DFT results

mTASK run on SnCaSe₂ (space group R3̄m, no. 166) finished: me* = 0.30 mₑ
HSE run on Mg₄Sr₂Ba₂Si₃Ge (space group I4mm, no. 107) finished: theoretical electronic band gap = 0.00 eV
PBEsol+D3(BJ)-ATM run on Mg₂Rb₂H₄ClF (space group I4/mmm, no. 139) finished: polycrystalline transverse sound velocity = 3.150 km s⁻¹, elastic Debye temperature θD = 418.0 K
rev-vdW-DF2 run on delafossite CuLaO₂ (space group R3̄m, no. 166) finished: mean atomic volume = 18.4 Å3/atom [observed: volume = 18.10 Å³/atom (diffraction)]
r²SCAN run on stannite Cu2CdSnS4 (space group I-42m), +2.4% uniaxial strain along [001] finished: a-axis lattice constant = 5.531 angstrom, c lattice constant = 11.14 angstrom, density ρ = 4.739 g cm⁻³, mean nearest-neighbour distance = 2.360 angstrom, minimum distance from Cu to its nearest neighbors = 2.315 angstrom, longest Cu bond length in the first coordination shell = 2.315 angstrom [observed: unstrained Cu2CdSnS4 (tetragonal, I-42m): a = 5.592 Å, density = 4.75 g/cm³]
r²SCAN run on B1 BaTe finished: mean atomic volume = 44.1 Å3/atom [observed: volume = 42.62 Å³/atom (diffraction)]
DFT-LDA run on CuHg2AlSe4 (space group I-42m) finished: ΔHf = -0.41 eV/atom
TM run on Fe₂Pt (space group Fm3̄m, no. 225) finished: average DOS within approximately ±0.2 eV of the Fermi level = 1.185 states/eV per atom, average vF = 2.800 10⁵ m/s, spin polarization around the Fermi energy = -69.99 %, highest spin magnetic moment among all atomic sites = 3.053 Bohr magnetons
LAK run on Na2MgCl4 (space group Cmmm) finished: mean atomic volume = 23.3 Å3/atom
DFT-LDA run on CdNaRbF₆ (space group P312, no. 149) (remark: doubtful: it relaxed to a cell whose proportions differ from the given one's by over 8%) finished: mean atomic volume = 17.0 Å3/atom
PET-MAD-S 1.6 (machine-learned potential) run on MgPt₂CaSr (space group Imm2, no. 44) finished: minimum optical phonon frequency ω_min at the Γ point (imaginary modes negative) = 79.33 cm⁻¹
HSE run on KCa4Sb3 (space group P4/mmm) finished: mean atomic volume = 40.7 Å3/atom